DFT results

According to DFT (PBE), LaMg2 in Fd-3m has a near-Fermi-level density of states (DOS, window half-width ≈ 0.2 eV) of 0.957 states/eV per atom. At the LDA (VWN) level, AlB2-type LuB<sub>2</sub> shows a near-Fermi-level density of states (DOS, window half-width ≈ 0.2 eV) of 0.291 states/eV per atom and an average band velocity magnitude at E<sub>F</sub> of 6.824 10⁵ m/s. At the r²SCAN+D3(BJ) level, fcc Ca (remark: doubtful: the average over energy may be far from the value at the Fermi level itself, and can even change the other way) shows a near-Fermi-level density of states (DOS, window half-width ≈ 0.2 eV) of 1.188 states/eV per atom. At the DFT (r2SCAN) level, tetragonal Mo<sub>2</sub>PtCu in No. 99 shows a near-Fermi-level density of states (DOS, window half-width ≈ 0.2 eV) of 0.659 states/eV per atom and an average band velocity magnitude at E<sub>F</sub> of 3.028 10⁵ m/s. At the DFT (PBEsol) level, cubic Laves phase SrRh<sub>2</sub> shows a near-Fermi-level density of states (DOS, window half-width ≈ 0.2 eV) of 1.141 states/eV per atom, a directionally averaged bare plasma frequency of 4.173 eV and an orientation-averaged ρλ product of 9.584 10⁻¹⁶ Ω m². At the DFT (r2SCAN) level, LuAg in Pm-3m shows a near-Fermi-level density of states (DOS, window half-width ≈ 0.2 eV) of 0.542 states/eV per atom, an average band velocity magnitude at E<sub>F</sub> of 6.537 10⁵ m/s, a Voigt–Reuss–Hill shear modulus of 36.23 GPa, a polycrystalline Young's modulus (Hill) of 94.68 GPa, an elastic constant C<sub>11</sub> of 119.0 GPa and an elastic constant C<sub>12</sub> of 62.80 GPa. According to DFT (PBE), trigonal TaNbC in No. 156 (on the lattice of TaNbN) has a near-Fermi-level density of states (DOS, window half-width ≈ 0.2 eV) of 0.343 states/eV per atom and an average band velocity magnitude at E<sub>F</sub> of 3.518 10⁵ m/s. According to rev-vdW-DF2, cubic Lu<sub>3</sub>PbC in No. 221 (on the lattice of Sc3PbC) has a near-Fermi-level density of states (DOS, window half-width ≈ 0.2 eV) of 0.348 states/eV per atom. According to DFT (PBEsol), hexagonal NbVC<sub>2</sub> in No. 187 has a near-Fermi-level density of states (DOS, window half-width ≈ 0.2 eV) of 0.583 states/eV per atom, an average band velocity magnitude at E<sub>F</sub> of 4.405 10⁵ m/s, a directionally averaged bare plasma frequency of 5.421 eV, a Drude ħω_p (ab-plane component) of 4.673 eV, an intraband plasma frequency ω<sub>p</sub> (E ∥ c) of 6.669 eV and an orientation-averaged ρλ product of 8.211 10⁻¹⁶ Ω m². At the DFT (PBE) level, orthorhombic TiAl<sub>2</sub> in No. 63 shows a near-Fermi-level density of states (DOS, window half-width ≈ 0.2 eV) of 0.743 states/eV per atom. According to DFT (PBE), rock-salt TiC in No. 225 (-1.5% uniaxial strain along [111], other dimensions held) has a near-Fermi-level density of states (DOS, window half-width ≈ 0.2 eV) of 0.150 states/eV per atom, a directionally averaged bare plasma frequency of 3.612 eV, a Drude ħω_p (ab-plane component) of 3.529 eV, an intraband plasma frequency ω<sub>p</sub> (E ∥ c) of 3.772 eV, an orientation-averaged ρλ product of 23.50 10⁻¹⁶ Ω m² and a ρλ figure of merit for basal-plane transport of 25.10 10⁻¹⁶ Ω m². According to DFT (r2SCAN), AlB2-type MgB<sub>2</sub> (-1.6% biaxial strain in the (11-20) plane) has a near-Fermi-level density of states (DOS, window half-width ≈ 0.2 eV) of 0.217 states/eV per atom, an average band velocity magnitude at E<sub>F</sub> of 8.803 10⁵ m/s, a directionally averaged bare plasma frequency of 7.269 eV, an orientation-averaged ρλ product of 8.951 10⁻¹⁶ Ω m², a total energy per atom referenced to zero strain of 6.157 meV/atom and a mean in-plane stress σ<sub>∥</sub> (positive = tensile) of -6.764 GPa. Measurements on unstrained MgB2 (P6/mmm) find a plasma energy of 6.3 eV (in the basal plane, 295 K, ellipsometry and reflectivity). According to DFT (r2SCAN), tetragonal HfZrCAs in No. 123 has a near-Fermi-level density of states (DOS, window half-width ≈ 0.2 eV) of 0.304 states/eV per atom, an average band velocity magnitude at E<sub>F</sub> of 7.767 10⁵ m/s, a Voigt–Reuss–Hill shear modulus of 109.6 GPa, a polycrystalline Young's modulus (Hill) of 269.6 GPa, an elastic constant C<sub>11</sub> of 309.3 GPa and an elastic constant C<sub>12</sub> of 132.1 GPa. At the rSCAN level, fluorite-type PtGa<sub>2</sub> in No. 225 shows a near-Fermi-level density of states (DOS, window half-width ≈ 0.2 eV) of 0.356 states/eV per atom and an average band velocity magnitude at E<sub>F</sub> of 11.32 10⁵ m/s. According to LDA+SOC, trigonal VZr<sub>2</sub>N<sub>3</sub> in No. 164 (remark: doubtful) has a near-Fermi-level density of states (DOS, window half-width ≈ 0.2 eV) of 0.505 states/eV per atom. At the PBEsol+D3(BJ) level, Hg3Sb2 in P-3m1 shows a near-Fermi-level density of states (DOS, window half-width ≈ 0.2 eV) of 0.442 states/eV per atom.